Computed values

- ZrPd8 (I4/mmm, no. 139): PBEsol calculated VBM–CBM gap 0.00 eV
- Ga4P3Bi (I-42m, no. 121): GFN1-xTB (tight binding) elastic stiffness constant C44 35.66 GPa, Poisson's ratio ν_H in the Hill approximation 0.288, isotropic aggregate V_P 4.496 km/s, transverse acoustic velocity v_T in polycrystalline form 2.453 km/s, Θ_D (elastic) 275.9 K
- ordered GeTe0.5S1.5 (C2, no. 5), uniaxial [010] strain of -0.5%: HSE06 V/N 27.6 A^3/atom
- MnGe4S5 (I4, no. 79), AFM, alternating (110) planes: PBEsol calculated VBM–CBM gap 0.41 eV
- Fe7Ni (Pmmm, no. 47), biaxial ε_∥ = -0.75%, (001) plane: HSE06 DOS within ~0.2 eV of E_F 0.369 states/eV per atom, near-E_F spin polarization -37.19 %, largest single-site spin moment (m_max) 3.208 Bohr magnetons, E_strain 0.750 meV per atom, avg. in-plane stress (+ = tension) -1.728 GPa
- Ti4GeSe10 (P-3m1): HSE06+D3(BJ) DOS within ~0.4 eV of E_F 0.117 states/eV per atom
- ordered Mg0.4Hg0.4Zn0.2Se (R3m, no. 160): LMBJ calculated direct band gap 1.063 eV
- PbHgS2 (P4/mmm, no. 123): LDA Θ_D (elastic) 212.5 K
- Ir7Ga (Fm-3m): PBEsol DOS within ~0.2 eV of E_F 0.812 states/eV per atom, G_H 189.1 GPa, E_Hill 481.2 GPa, elastic stiffness constant C11 540.3 GPa, elastic stiffness constant C12 258.8 GPa, elastic stiffness constant C44 230.4 GPa
- MgHfN2 (P3m1, no. 156), biaxial ε_∥ = -1%, (11-20) plane: r2SCAN V/N 12.2 A^3/atom
- Ru (elemental ruthenium), uniaxial [11-20] strain of +1.5%: EAM (force field) E_strain 3.570 meV per atom, stress along the uniaxial loading direction (positive for tension) 3.689 GPa
- SrPbW2Se8 (I-4, no. 82): PBEsol orientationally averaged effective hole mass (harmonic average) 0.908 mₑ
- C10H4Bi2S2 (P21/c, no. 14): HSE06+D3(BJ) (remark: doubtful: the cell isn't fully relaxed) calculated VBM–CBM gap 0.39 eV
- BaCaMnO4 (I4mm, no. 107), uniaxial [001] strain of +0.5%: r2SCAN-L largest single-site spin moment (m_max) 2.574 Bohr magnetons
- C8H20AuF6N4P (C2/m, no. 12), external pressure of 2 GPa: HSE06+D3 cell length a 12.03 Å, lattice constant b 6.755 Å, lattice parameter c 8.312 Å, D_calc 2.554 g/cm3, average nearest-neighbor distance 1.218 Å, minimum first-shell coordination distance d_min of Au 2.044 Å [observed: C8H20AuF6N4P (C2/m): a = 12.255, b = 7.216, c = 8.599 Å (single crystal, 90 K, single-crystal X-ray diffraction, on the paper's own axes)]
- WPtCu (I4mm, no. 107): PET-OMat-S (machine-learned potential) (remark: without LO-TO splitting) highest optical phonon frequency at Γ 210 cm⁻¹